First-principles data

Formula	Symmetry	System	Theory	Remark	Highest phonon wavenumber at q = 0 (without LO–TO splitting) [cm-1]	lab value
Sn3Au7Pd2	P3m1	-	PET-OMat-S (machine-learned potential)	without LO-TO splitting	141	-
Al2GaAs3	P3m1	on the lattice of GaAl2P3	PBEsol	without LO-TO splitting	419	-
Ta2CS	R-3m	-3.6% biaxial strain in the (10-10) plane	PET-OMAD-S (machine-learned potential)	without LO-TO splitting	715	-
cubic perovskite PbSnO3	Pm-3m	-	PBEsol	without LO-TO splitting	676	-
VF2 (vanadium(II) fluoride)	P4_2/mnm	+1% biaxial strain in the (001) plane	PBE	without LO-TO splitting	444	-
ordered GeS0.5Se0.5	R-3m	-	LDA	without LO-TO splitting	203	-
trigonal BaSi2	P-3m1	-4.5% biaxial strain in the (0001) plane, other dimensions held	PBE	without LO-TO splitting	474	BaSi2 (orthorhombic, Pnma): highest zone-centre phonon = 486 cm⁻¹ (film, Raman microscopy)
NiAs-type nickel bismuthide	-	+2% uniaxial strain along [0001], other dimensions held	r2SCAN	without LO-TO splitting	190	-
Cd3ZnSe2Te2	P3m1	-	AM05	without LO-TO splitting	199	-
YTlTe2	I4/mcm	-	PET-OMAD-S (machine-learned potential)	without LO-TO splitting	188	-
ordered Ta0.4Nb0.6C	C2/m	-	MACE-MPA-0 (machine-learned potential)	without LO-TO splitting	649	-
Ir2MgO4	Fd-3m	+1% biaxial strain in the (001) plane	PET-OMAD-S (machine-learned potential)	without LO-TO splitting	598	-
HgPbSTe	R3m	-	PET-OMat-S (machine-learned potential)	without LO-TO splitting	166	-
Ti2YLaO6	Fm-3m	-	MACE-MPA-0 (machine-learned potential)	without LO-TO splitting	742	-
Ge2CO2	I-4m2	-	SevenNet-l3i5+D3(BJ) (machine-learned potential)	doubtful: it relaxed to a cell whose proportions differ from the given one's by over 8%; without LO-TO splitting	692	-
ordered Cd0.25Zn0.75O	Cm	-	MACE-MPA-0 (machine-learned potential)	without LO-TO splitting	507	-
ZrBaTe3	P6_3/mmc	-	PET-MAD-S 1.6 (machine-learned potential)	without LO-TO splitting	230	-
MoW2ZrN4	P2/m	-	PET-OMAD-S (machine-learned potential)	without LO-TO splitting	607	-
Pd3NiGe4	Pm	-	MACE-MPA-0 (machine-learned potential)	without LO-TO splitting	224	-
AlGaIn2Sb4	P3m1	+1.2% biaxial strain in the (0001) plane	PBEsol	without LO-TO splitting	302	-
MgSiN2	R3m	+3% biaxial strain in the (0001) plane	PET-OMat-S+D3(BJ) (machine-learned potential)	without LO-TO splitting	1012	unstrained MgSiN2 (wurtzite-derived orthorhombic, Pna21): highest zone-centre phonon = 1026 cm⁻¹ (powder, Raman)
rock salt scandium mononitride	-	-	LDA	without LO-TO splitting	318	ScN (Fm-3m): highest zone-centre phonon = 340.7 cm⁻¹ (film, spectroscopic ellipsometry)
β-Si3N4	P63/m	at 5 GPa	PBEsol	without LO-TO splitting	1067	Si3N4 (P63/m) at ambient pressure: highest zone-centre phonon = 1047 cm⁻¹ (Raman)
AuPt	P-6m2	+2.25% biaxial strain in the (0001) plane	PBE	without LO-TO splitting	156	-
PdCs2C2	P-3m1	at 1 GPa	PET-OMat-S (machine-learned potential)	without LO-TO splitting	1839	PdCs2C2 (P-3m1) at ambient pressure: highest zone-centre phonon = 1841 cm⁻¹ (powder, Raman)
Bi2Se2Te	-	2D form, +2% biaxial strain in its plane	LDA	without LO-TO splitting	167	-
tetragonal SiS2	I-42d	+1.6% biaxial strain in the (001) plane, other dimensions held	revPBE+D3(BJ)	doubtful: it relaxed to a cell whose proportions differ from the given one's by over 8%; without LO-TO splitting	547	unstrained SiS2 (bulk chain structure of edge-sharing tetrahedra, Ibam): highest zone-centre phonon = 630 cm⁻¹ (Raman)
HfZrSnSiO8	Pmmm	-	MACE-MPA-0 (machine-learned potential)	without LO-TO splitting	838	-
HfO2 (hafnium dioxide)	-	2D form	PBE	without LO-TO splitting	545	-
Cd4SSeTe2	Pm	-	PBE	without LO-TO splitting	243	-
Pb2KCsI6	P4/mmm	-	PET-OMAD-S (machine-learned potential)	without LO-TO splitting	119	-
Al4Zn	R-3m	-	PET-OMat-S (machine-learned potential)	without LO-TO splitting	302	-